Computed values

| crystal | space group | system | functional | remark | result | lab value |
|---|---|---|---|---|---|---|
| pseudobrookite-type MgTi₂O₅ | - | - | DFT-HSE06 | - | volume 11 Å³/atom | volume = 11.37 Å³/atom (diffraction) |
| TiMo | #227 | - | DFT-PBEsol | - | electron-phonon coupling constant λ 1.038; electrons' mean free path at 300 K 1.979 nm | - |
| Ga₄SiO₈ | #12 | - | DFT-PBEsol | - | mean electronic relative permittivity 3.784; long-wavelength refractive index (mean over directions) 1.945 | - |
| InGa₅ScSb₇ | #160 | on the lattice of InGa5AlSb7 | DFT-r2SCAN | without LO-TO splitting | highest zone-center phonon frequency 266 cm-1 | - |
| SrPb₄Se₄S | #71 | - | GW (G₀W₀@HSE06) | - | calculated band gap 1.5 eV | - |
| NbRh₂Al₃ | #123 | - | DFT-HSE06 | - | formation energy -1.0 eV/atom | - |
| CH₃Cl | #36 | at 1.5 GPa | r2SCAN+D3(BJ) | - | volume 10 Å³/atom | - |
| Ba2CuAgCd2S5 | Cm | - | SG4 | - | formation energy -1.0 eV/atom | - |
| Ag2GeTe2S | Cmc21 | - | GAM | - | volume 31 Å³/atom | - |
| HgMgC4N4S4 | I-4 | - | DFT-PBEsol | - | lowest optical phonon at the zone centre (negative if imaginary) 35.13 cm⁻¹; mean electronic relative permittivity 3.287; long-wavelength refractive index (mean over directions) 1.813; birefringence (extraordinary less ordinary index) -0.143 | - |
| NiZnSi | Pmmm | on the lattice of NiZnGa | DFT-PBEsol | - | density of states within about 0.2 eV of the Fermi level 0.464 states/eV per atom; mean Fermi velocity 6.110 10⁵ m/s; largest spin moment on one atom 0.000 μB | - |
| TiAg | #51 | +2.4% biaxial strain in the (010) plane | DFT (LDA) | - | density of states within about 0.2 eV of the Fermi level 1.589 states/eV per atom; mean Fermi velocity 2.471 10⁵ m/s; largest spin moment on one atom 0.000 μB | - |
| FePtRhGe | #216 | - | MS-PBEl | - | volume 14 Å³/atom | - |
| D022 VPd3 | I4/mmm | -1% biaxial strain in the (001) plane | HISS | - | calculated band gap 0.0 eV | - |
| TiZr₃Nb₂N₆ | #187 | - | DFT-PBEsol | - | volume 11 Å³/atom | - |
| Ag2HgGeS4 | I-42m | -3% biaxial strain in the (001) plane | mBEEF | - | energy relative to the unstrained cell 8.963 meV/atom; mean in-plane stress, positive in tension -2.062 GPa | - |
| KInS₂ | #160 | - | TPSSh | - | calculated band gap 2.9 eV | - |
| Cd₅Se₄Te | #160 | - | TASK | - | mean electron effective mass 0.14 m_e | - |
| YAlO₃ | #156 | -2% biaxial strain in the (0001) plane | DFT-r2SCAN | - | calculated smallest direct gap 4.085 eV | - |
| TiSi₂C₃ | #156 | at 10 GPa | DFT-HSE06 | - | calculated band gap 1.7 eV | - |
| Sn₂GeSi | #160 | - | PET-OMAD-S (machine-learned potential) | - | elastic constant C44 20.51 GPa; Poisson's ratio (Hill average) 0.308; Vickers hardness (empirical estimate) 3.504 GPa; longitudinal speed of sound in a polycrystal 4.063 km/s; transverse speed of sound in a polycrystal 2.141 km/s; elastic Debye temperature 235.5 K | - |
| TlInSe | #11 | - | DFT-PBEsol | - | highest zone-centre vibration of the computed cell 173.7 cm⁻¹ | - |
| SrAl2Te4 | I422 | -2.25% biaxial strain in the (001) plane | ωB97X | - | calculated smallest direct gap 6.582 eV | - |
| TiMnPt₂ | #139 | - | SevenNet-l3i5 (machine-learned potential) | - | formation energy -0.8 eV/atom | - |